First-principles data

trigonal Pt2 Tl3 [P-3m1] | r²SCAN+SOC | V/N: 22.1 Å3/atom
trigonal Bi2 Pb7 [P-31m], under biaxial strain of -2.4% in the (0001) plane | PBEsol | V/N: 29.4 Å3/atom
CdZn2O3 [P3m1] | MACE-MPA-0 (machine-learned potential) | V/N: 13.8 Å3/atom
tetragonal Al1 Fe1 Ge1 [P4/nmm] | PBEsol | V/N: 14.0 Å3/atom
triclinic Br4 C4 S3 [P-1], pressurized to 3 GPa | r²SCAN+D3(BJ) | V/N: 19.6 Å3/atom
CrPt4Zn [P4/mmm] | PBEsol (remark: not the ground state) | V/N: 14.0 Å3/atom
cubic C2 N4 Si1 [Pn-3m] | PBEsol | V/N: 21.3 Å3/atom
triclinic Se3 Sr2 [P-1] | r²SCAN | V/N: 30.2 Å3/atom
monoclinic C6H4BrNO [P21] | r²SCAN+D3(BJ) | V/N: 11.9 Å3/atom [experiment: volume 11.84 Å³/atom (100 K, diffraction)]
monoclinic C4 Ta2 W1 Zr1 [C2/m] | r²SCAN | V/N: 11.3 Å3/atom
orthorhombic Ba3 O4 Pb1 [Amm2] | WC | V/N: 20.3 Å3/atom
rhombohedral Cd1 Ge3 Se2 Te2 [R3m] | PBEsol | V/N: 24.0 Å3/atom
In5N2Sb3 [Imm2] | r²SCAN | V/N: 23.6 Å3/atom
tetragonal Ag2 Al1 Ba1 Te4 [I-42m] | r²SCAN | V/N: 32.0 Å3/atom
WCl3Br [C2/m], at 1.5 GPa | rev-vdW-DF2 | V/N: 22.7 Å3/atom
orthorhombic Mo2 S8 Ti1 W1 [Imm2], uniaxial strain ε = +1.6% along [001] | r²SCAN+D3(BJ) | V/N: 18.3 Å3/atom
rhombohedral Cd2 Ge1 O6 Si1 [R-3], R-3-ordered, unlike-pair fraction 100% | MACE-MPA-0+D3(BJ) (machine-learned potential) | V/N: 11.0 Å3/atom
monoclinic Mg1 Se4 Zn3 [Pm] | r²SCAN | V/N: 23.6 Å3/atom
C10H18Br2N4S2Sn [P-1] | r²SCAN+D3(BJ) | V/N: 11.2 Å3/atom [experiment: volume 11.75 Å³/atom (293 K, diffraction)]
tetragonal Co1 Ge3 Ni4 Y2 [P-4m2] | PET-OMat-S (machine-learned potential) | V/N: 15.6 Å3/atom
orthorhombic Ag1 Cu1 S1 [Ima2] | vdW-DF-cx | V/N: 18.9 Å3/atom [experiment: Ag1 Cu1 S1 (Pmc21): volume 17.58 Å³/atom (13 K, diffraction)]
rhombohedral Al1 Ga4 P5 [R3m], under biaxial strain of +0.8% in the (0001) plane | GFN1-xTB (tight binding) | V/N: 22.5 Å3/atom
UCoGa5 [P4/mmm], +1% uniaxial strain along [001] | r²SCAN+SOC | V/N: 16.8 Å3/atom [experiment: unstrained UCoGa5 (P4/mmm): volume 17.21 Å³/atom (diffraction)]
hexagonal O3 Os1 [P6/mmm] | PBEsol+SOC | V/N: 10.4 Å3/atom
tetragonal B4 C2 Co1 Ir3 La2 [P42/nnm] | MACE-MPA-0 (machine-learned potential) | V/N: 12.8 Å3/atom
ZrTaW2C4 [C2/m], at 4.5 GPa | r²SCAN | V/N: 11.0 Å3/atom
rhombohedral Hg1 Mg1 Se2 [R3m] | PBEsol | V/N: 27.5 Å3/atom
trigonal Cd6 S1 Se4 Te1 [P3m1] | r²SCAN | V/N: 23.4 Å3/atom
hexagonal Ag1 Au3 In3 Pd2 [P-62m] | PET-MAD-S 1.6 (machine-learned potential) | V/N: 18.4 Å3/atom
cubic Li1 O2 [Pa-3] | PBEsol | V/N: 9.1 Å3/atom [experiment: Li1 O2 (Fm-3m): volume 8.59 Å³/atom (diffraction)]
tetragonal Mg2 Pb2 S1 Se3 [P4mm] | LDA | V/N: 23.5 Å3/atom
tetragonal Ba2 F2 O3 Ti1 [P4/nmm] | SevenNet-l3i5 (machine-learned potential) | V/N: 16.3 Å3/atom